Simulation summary

Formula  Symmetry  Case  lab value  Functional  Remark  Volume [Å³ per atom]
ZrAgGe  No. 139  -0.5% strain applied along the [110] axis  -  PET-MAD-S 1.6 (machine-learned potential)  -  18.4
HfSnSe2Te2  No. 187  pressure: 3 GPa  -  PBE+D3(BJ)  -  25.0
potassium metaniobate  No. 221  -  KNbO3 (P4mm): volume 12.98 Å³/atom (diffraction)  SevenNet-0 (machine-learned potential)  -  13.4
K3NiSn4  Pmmn  -  -  DFT-PBE  -  35.5
RuNiSi2  No. 4  -  -  MACE-MPA-0 (machine-learned potential)  -  12.2
ordered Pt5TlAs0.5P0.5  No. 47  -1.6% strain applied along the [100] axis  -  DFT-PBEsol  -  16.1
Li2ScYS4  No. 12  -  -  DFT-PBE  -  19.3
Bi3InS3Se3  No. 160  biaxial ε∥ = +2%, (001) plane  -  PBE+D3(BJ)  -  26.4
GaAl2Sb2As  No. 44  -  -  DFT-PBE  -  27.8
Mn5Fe5B4Si2  No. 8  biaxial ε∥ = -3%, (001) plane  -  PET-OMat-S (machine-learned potential)  -  9.5
Li7TaO6  R3  +1.5% uniaxial strain along [1-100]  -  PET-OMat-S (machine-learned potential)  -  9.5
ordered Ta0.5Nb0.5C  No. 166  pressure: 6 GPa  -  PET-OMat-S (machine-learned potential)  -  11.1
ordered Cd0.5Zn0.5Se  No. 156  biaxial ε∥ = +0.5%, (0001) plane  -  DFT-PBEsol  -  25.4
AlHg  P-6m2  -  -  PBE+D3  doubtful: it relaxed to a cell whose proportions differ from the given one's by over 8%  20.7
Pb2Si6CGe7  No. 156  pressure: 1.5 GPa  -  DFT-PBEsol  -  21.4
GeSiO4  P321  at 6 GPa  -  rigid-ion Morse (force field)  -  16.0